Computed values

At the DFT-r2SCAN level, W2Mo5N7 (P-6m2) shows a volume of 10.2 Å³ per atom.
According to DFT-r2SCAN, Ta5Ti2C6Si (R3m) has an average DOS within approximately ±0.4 eV of the Fermi level of 0.394 states/eV per atom.
At the DFT-PBE level, NiAs-type PtSn shows a volume of 20.9 Å³ per atom. Experiment gives PtSn (P63/mmc) a volume of 19.78 Å³/atom (diffraction).
According to DFT-PBE, Ca2TiGeN4 (I-4) (-3% biaxial strain in the (001) plane, other dimensions held) has a computed energy band gap of 2.84 eV.
According to DFT-PBE, ordered CuS0.75Se0.25 (P3m1) has a mass density of 4.781 g cm⁻³, a mean nearest-neighbour distance of 2.273 angstrom, a cell parameter a of 3.732 angstrom, a unit cell dimension c of 24.72 angstrom and an average Cu-site bond length (4 nearest neighbors) of 2.299 angstrom.
According to DFT-PBE, Ni3S2 (R32) (+3% biaxial strain in the (0001) plane) has an out-of-plane strain normal to (0001) of -1.814 %.
At the rev-vdW-DF2 level, Pb2SbTaO6 (Pmm2) (remark: doubtful) shows a hole effective mass (harmonic mean over directions) of 1.281 m_e.
According to DFT-PBEsol, ZrGa3 (Pm-3m) has a volume of 16.8 Å³ per atom. As measured, ZrGa3 (I4/mmm) has a volume of 17.21 Å³/atom (diffraction).
At the r²SCAN+rVV10 level, WAs (I41md) shows an average DOS within approximately ±0.2 eV of the Fermi level of 0.580 states/eV per atom and an average band velocity magnitude at EF of 4.341 10⁵ m/s.
According to PBE+U, Li2Ni2B2O7 (P-31c) has a maximum local spin moment of 2.050 μB.
At the PET-OMat-S (machine-learned potential) level, Hf2ZrNbO8 (Pmm2) (+1% biaxial strain in the (001) plane) shows a strain energy Es of 3.705 meV/atom and a mean biaxial stress (tension positive) of 5.208 GPa.
At the DFT-PBE level, PtNiGeSi (P4mm) (+3% biaxial strain in the (010) plane) shows an average DOS within approximately ±0.2 eV of the Fermi level of 0.311 states/eV per atom, a strain energy Es of 10.30 meV/atom and a mean biaxial stress (tension positive) of 3.717 GPa.